DFT results

dreyerite (BiVO₄), +2.4% isotropic strain within the (001) plane | PET-OMat-S (machine-learned potential) | volume 15.4 Å^3/atom [experiment: unstrained BiVO4 (I41/amd): volume = 14.63 Å³/atom (diffraction)]
Ge1 N4 Si1 Zr1 [Imma, #74] | r²SCAN | volume 10.7 Å^3/atom
Al1 La1 O1 [P4/nmm, #129] | MACE-MPA-0 (machine-learned potential) | volume 22.2 Å^3/atom
O8 Ta1 V3 [R-3, #148] | TM | volume 9.6 Å^3/atom
C₂H₈MgN₂O₄S₂ [P2₁/c, #14], at a pressure of 8 GPa | r²SCAN+rVV10 | volume 9.0 Å^3/atom
Mo1 N3 Nb2 [I4/mmm, #139] | PET-OMat-S (machine-learned potential) | volume 10.9 Å^3/atom
Mg1 S3 Te3 Zn5 [P3m1, #156], +1.5% uniaxial strain parallel to [11-20] | PBEsol | volume 24.2 Å^3/atom
Mo2 Ni1 W2 [P1, #1], +0.75% isotropic strain within the (001) plane | EAM (force field) | volume 15.3 Å^3/atom
orpiment (As₂S₃) [P2₁/c, #14] | rev-vdW-DF2 | volume 22.7 Å^3/atom [experiment: volume = 23.14 Å³/atom (diffraction)]
Cd1 Cu2 Se4 [I4₁/a, #88] | r²SCAN | volume 21.2 Å^3/atom
Pt1 S4 Se2 Ta2 [C2/m, #12], -1.2% uniaxial strain parallel to [010] | r²SCAN+D3(BJ) | volume 20.1 Å^3/atom
hexagonal ZrO | mBEEF | volume 12.8 Å^3/atom [experiment: ZrO (Fm-3m): volume = 12.33 Å³/atom (diffraction)]
Al2 B5 N4 Sb3 [R3m, #160] | r²SCAN+rVV10 | volume 12.5 Å^3/atom
Cd1 Ga2 Te4 [P-42m, #111] | PBEsol | volume 31.5 Å^3/atom [experiment: Cd1 Ga2 Te4 (I-4): volume = 31.32 Å³/atom (diffraction)]
Ge1 O3 Sn1 [Cmcm, #63] | MACE-MPA-0 (machine-learned potential) | volume 14.5 Å^3/atom
Ag3 P11 [Cm, #8] | PET-OMat-S (machine-learned potential) | volume 20.8 Å^3/atom [experiment: volume = 20.31 Å³/atom (diffraction)]